First-principles data

[PBE+D3] monoclinic ordered In0.2Ga0.8P [Cm], neutral gallium vacancy defect (site 3 of 4), cell size N_atoms = 30 (remark: doubtful): theoretical widest band gap in the vicinity of the Fermi level = 0.785 eV
[DFT (PBEsol)] tetragonal SnSb [I-4m2], (100) slab, 6.0 Å slab: theoretical energy gap = 0.00 eV; vs experimental value: bulk SnSb (phase not stated): band gap 0 eV (a metal, no gap)
[DFT (r2SCAN)] trigonal SnRb2F6 [P-3m1], (10-10) slab, 10.7 Å slab: electron affinity = 1.69 eV
[DFT (PBE)] CaSn [Cmcm]: a = 4.818 Å, unit-cell parameter b = 11.62 Å, c-axis lattice parameter = 4.397 Å, mass per unit volume = 4.286 g/cc, mean distance to the closest neighbouring atom = 3.111 Å, shortest interatomic distance = 2.960 Å; vs experimental value: a = 4.81, b = 11.54, c = 4.35 Å (base-centered orthorhombic Cmcm, single crystal, single-crystal X-ray diffraction, on the paper's own axes)
[DFT (PBE)] Cs2AgBiI4Br2 [I4/mmm] (remark: doubtful: it includes the strain energy of another functional's geometry): mixing energy relative to Cs2AgBiBr6 and Cs2AgBiI6 in the Fm-3m structure = 4.606 meV atom⁻¹
[LAK] trigonal GeSi2C2Sn [P3m1], neutral interstitial hydrogen atom, 24-atom supercell, elemental reference states (remark: doubtful: it includes the strain energy of another functional's geometry): defect formation enthalpy ΔHf = 0.63 eV
[PET-OMAD-S (machine-learned potential)] wurtzite AlSb [P63mc], (10-10) slab, 3.8 Å slab: surface energy = 0.51 J/m2
[SevenNet-l3i5 (machine-learned potential)] rhombohedral ordered Ga0.5Al1.5O3 [R3], fluorine on the oxygen site (site 1 of 2), 1 in every 24 substituted: substitutional energy = 0.99 eV
[MACE-MPA-0 (machine-learned potential)] trigonal GaP [P3m1], germanium on the phosphorus site, 1 in every 18 substituted: substitutional energy = 1.06 eV
[PW91] tetragonal Ni6Ca2P5 [I4/mmm], arsenic on the phosphorus site (site 1 of 3), 20% As doping: electronic DOS in a window of about ±0.4 eV centered on the Fermi energy = 0.572 states/eV per atom
[DFT (PBEsol)] L11 NiCu [R-3m], (10-10) surface, 4.9 Å film: theoretical energy gap = 0.00 eV
[DFT (PBE)] anatase-type ZrO2 [I41/amd], (110) surface, 7.1 Å film: electron affinity = 2.59 eV; vs experimental value: ZrO2 (phase not stated): electron affinity 2.5 eV